DFT-PBEsol run on HfNbNO3 [#4] finished: V/N = 11.0 Å^3/atom
PET-OMat-S (machine-learned potential) run on ordered Cd0.75Zn0.25S [#215], (001)-plane biaxial strain: +1% finished: V/N = 24.7 Å^3/atom
MACE-MPA-0 (machine-learned potential) run on ordered Na0.5Li0.5NbO3 [#146] finished: V/N = 12.6 Å^3/atom
rigid-ion Morse (force field) run on triclinic CaGe2O5, -1.5% uniaxial deformation along [010] finished: V/N = 11.8 Å^3/atom [lab value: unstrained CaGe2O5 (P-1): volume 11.35 Å³/atom (diffraction)]
SevenNet-l3i5 (machine-learned potential) run on PbSb2O6 [#162], pressure: 3 GPa finished: V/N = 14.8 Å^3/atom [lab value: PbSb2O6 (P-31m) at ambient pressure: volume 14.54 Å³/atom (diffraction)]
DFT-PBEsol run on rock-salt YN [#225], (001)-plane biaxial strain: -0.8% finished: V/N = 14.1 Å^3/atom [lab value: unstrained YN (Fm-3m): volume 14.50 Å³/atom (diffraction)]
optB86b-vdW run on Zr2NS [#123] finished: V/N = 14.9 Å^3/atom
r2SCAN+D3(BJ)-ATM run on CuAlO2 [#156] finished: V/N = 10.9 Å^3/atom [lab value: CuAlO2 (R-3m): volume 10.04 Å³/atom (diffraction)]